Computed values

Pb3BiV3O12 in Cc by HSE06+D3 => calculated lowest direct bandgap 3.89 eV
AgCs$_2$F$_4$ in #64 by r²SCAN+rVV10 => calculated lowest direct bandgap 1.17 eV
cubic BAs in F-43m, on the r2SCAN structure by LAK => calculated lowest direct bandgap 3.64 eV [expt.: smallest direct gap = 4.12 eV (298 K, ellipsometry)]
zircon O$_4$TbV by r²SCAN0 (remark: 4f levels left out) => calculated lowest direct bandgap 5.69 eV
Cs$_2$HgSe$_8$Sn$_3$ in #19, based on the r²SCAN-rVV10 crystal structure by G₀W₀@r²SCAN => calculated lowest direct bandgap 2.26 eV [expt.: band gap = 1.96 eV (orthorhombic)]
LuN in #225, using the r²SCAN-relaxed structure by an optimally tuned hybrid with spin-orbit coupling => calculated lowest direct bandgap 1.25 eV [expt.: smallest direct gap = 1.6 eV (optical interband edge)]
HLiO in #129 by HSE => calculated lowest direct bandgap 5.82 eV
CdCl2-type I$_2$Ni by HSE06+D3 => calculated lowest direct bandgap 2.50 eV [expt.: I2Ni (P-3m1): band gap = 1.65 eV (film, 1 layer, 5 K, scanning tunnelling spectroscopy)]
O$_3$Rh$_2$ in #167, using the r²SCAN-relaxed structure by G₀W₀@HSE06 => calculated lowest direct bandgap 2.71 eV [expt.: O3Rh2 (III, Pbca): band gap = 1.2 eV]
α-BiB3O6 in C2 by r²SCAN+D3 => calculated lowest direct bandgap 4.85 eV
P$_2$S$_8$Zn$_3$ in #118 by HSE => calculated lowest direct bandgap 3.59 eV [expt.: band gap = 3.12 eV (optical)]
cubic CdIn$_2$S$_4$ by revPBE+D3 => calculated lowest direct bandgap 1.54 eV [expt.: smallest direct gap = 2.47 eV (300 K, photovoltaic effect)]
P-phase NaNbO$_3$ in #57 by r²SCANh => calculated lowest direct bandgap 3.74 eV [expt.: smallest direct gap = 4.45 eV (295 K, spectroscopic ellipsometry)]
CsI$_3$Sn in #62 by HSE06, corrected for spin-orbit coupling (remark: it relaxed far from the starting structure) => calculated lowest direct bandgap 0.86 eV
RbSb in #19 by B3LYP => calculated lowest direct bandgap 1.41 eV [expt.: band gap = 0.88 eV]
Ba6Al4(B6O13)(B6O14)(BO3)2 in P-1 by optB88-vdW => calculated lowest direct bandgap 4.57 eV
ilmenite-type MnO$_3$Ti, r2SCAN+U relaxed structure by HSE => calculated lowest direct bandgap 3.64 eV
I$_2$O$_6$Pd in #61, based on the r²SCAN-rVV10 crystal structure by HSE06 with spin-orbit coupling => calculated lowest direct bandgap 2.98 eV
layered LiCoO2, cell and ions relaxed in r2SCAN+U by r²SCAN0 => calculated lowest direct bandgap 5.75 eV
CaF$_2$ in #225 by HSEsol => calculated lowest direct bandgap 9.72 eV [expt.: smallest direct gap = 11.7 eV (fluorite, single crystal, Γ15-Γ1 interband transition, above exciton peak, reflection spectra)]
cubic Br$_4$Ti by BEEF-vdW => calculated lowest direct bandgap 2.69 eV
EuGeLi$_2$S$_4$ in #121, using the r²SCAN-relaxed structure by r²SCAN0 => calculated lowest direct bandgap 3.22 eV
BaCu$_2$GeS$_4$ in #152 by PBE0 => calculated lowest direct bandgap 3.17 eV [expt.: band gap = 2.47 eV (powder)]
BiTaO4 in Pnna by r²SCAN0 => calculated lowest direct bandgap 5.65 eV [expt.: BiTaO4 (P-1): band gap = 2.77 eV (powder, UV-visible diffuse reflectance)]
calcium ferrite-type In$_2$O$_4$Sr by r²SCAN0 => calculated lowest direct bandgap 4.83 eV [expt.: band gap = 3.6 eV (tunnel structure)]
chalcopyrite AgGaSe$_2$, using the r²SCAN-relaxed structure by LC-ωPBE => calculated lowest direct bandgap 5.91 eV [expt.: band gap = 1.8 eV]
baryte (BaO$_4$S) by HSEsol => calculated lowest direct bandgap 8.25 eV
monoclinic GaTe, based on the r²SCAN-rVV10 crystal structure by DD-r²SCANH with spin-orbit coupling => calculated lowest direct bandgap 1.82 eV [expt.: band gap = 1.66 eV (layered, 300 K)]
IrSe$_2$ in #62, using the r²SCAN-relaxed structure by r²SCANh => calculated lowest direct bandgap 1.04 eV
B$_4$O$_7$Pb in #31 by HSE => calculated lowest direct bandgap 6.31 eV
cubic Cl$_3$MnTl by PBE+D3 (remark: D3 may have made this false) => calculated lowest direct bandgap 2.54 eV
GeIn$_2$Li$_2$S$_6$ in #9 by HSE => calculated lowest direct bandgap 3.19 eV [expt.: band gap = 3.45 eV]